{"formula": "LaInS2", "sg": "R-3m", "case": "at 1 GPa", "xc": "MS2", "average electron effective mass [m_e]": 1.43}
{"formula": "CaTaNO2", "sg": "Imma", "xc": "mBJ", "calculated direct band gap [eV]": 1.625, "experiment": "CaTaNO2 (orthorhombic perovskite, Pnma): band gap = 2.47 eV (powder, UV-vis diffuse reflectance)"}
{"formula": "TaNb2Mo2W6", "sg": "Cm", "case": "-3% biaxial strain in the (100) plane", "xc": "r²SCAN", "maximum first-shell bond length around molybdenum [Å]": 2.806, "ε⊥ (normal to the (100) plane) [%]": 2.722}
{"formula": "ZrRuFeSi", "sg": "F-43m", "xc": "B1WC", "calculated direct band gap [eV]": 1.527}
{"formula": "YAlB2O6", "sg": "R-3", "xc": "MACE-MPA-0+D3(BJ) (machine-learned potential)", "lowest zone-center optical phonon frequency (negative if imaginary) [cm-1]": 142.9}
{"formula": "Ba5Bi4", "sg": "Cmce", "case": "pressure: 2 GPa", "xc": "r²SCAN", "a [Å]": 17.75, "cell parameter along the b axis [Å]": 9.078, "cell length c [Å]": 9.118, "ρ_calc [g/cm³]": 6.882, "average distance from each atom to its closest neighbor [Å]": 3.398, "shortest Bi–X distance (X in the first shell) [Å]": 3.045}
{"formula": "calcium metavanadate (CaV2O6)", "sg": "C2/m", "case": "-1.2% isotropic strain within the (001) plane", "xc": "r²SCAN", "a [Å]": 9.995, "cell parameter along the b axis [Å]": 3.598, "cell length c [Å]": 7.209, "ρ_calc [g/cm³]": 3.133, "average distance from each atom to its closest neighbor [Å]": 1.778, "shortest V–X distance (X in the first shell) [Å]": 1.632, "experiment": "CaV2O6 (C2/m): a = 10.049, b = 3.671, c = 7.033 Å (powder XRD, on the paper's own axes)"}
{"formula": "Sc3Zr2Co2", "sg": "C2/m", "xc": "PBEsol+DMFT", "maximum PM-phase persistent d-shell moment [μB]": 0.088, "largest equal-time local magnetic moment of any d shell [μB]": 1.411, "effective mass enhancement": 1.057}
{"formula": "HgO", "sg": "P3221", "xc": "QSGW", "calculated VBM–CBM gap [eV]": 2.77, "experiment": "HgO (Pnma): band gap = 1.9 eV (powder)"}
{"formula": "MnGaO3", "sg": "P63/mmc", "xc": "WC", "density of states within about 0.2 eV of the Fermi energy [states/eV per atom]": 0.259, "spin polarization P close to the Fermi level [%]": 100, "maximum spin magnetic moment on a single atom [μB]": 3.709}
{"formula": "Ba4N2S", "sg": "Fd-3m", "xc": "r²SCAN", "remark": "doubtful: the cell is unstable against strain in DFT", "C11 [GPa]": 35.45, "C12 [GPa]": 43.28, "C44 [GPa]": 14.95}
{"formula": "Li3Y3Pd2PtSi3", "sg": "Imm2", "xc": "LDA", "remark": "doubtful: it includes the strain energy of another functional's geometry", "formation enthalpy [eV/atom]": -0.79}
{"formula": "BaSr2O3", "sg": "Immm", "case": "Immm ordering", "xc": "r2SCAN+D4", "calculated VBM–CBM gap [eV]": 2.92}
{"formula": "Cd3Mg3S2Te4", "sg": "P3m1", "xc": "r²SCAN", "lowest zone-center optical phonon frequency (negative if imaginary) [cm-1]": 21.52}
{"formula": "YCuS2", "sg": "P3m1", "xc": "SevenNet-l3i5 (machine-learned potential)", "lowest zone-center optical phonon frequency (negative if imaginary) [cm-1]": 81.77}
{"formula": "Be2SnPbAs4", "sg": "I-4", "case": "at 1 GPa", "xc": "PBEsol", "density of states within about 0.2 eV of the Fermi energy [states/eV per atom]": 0.029}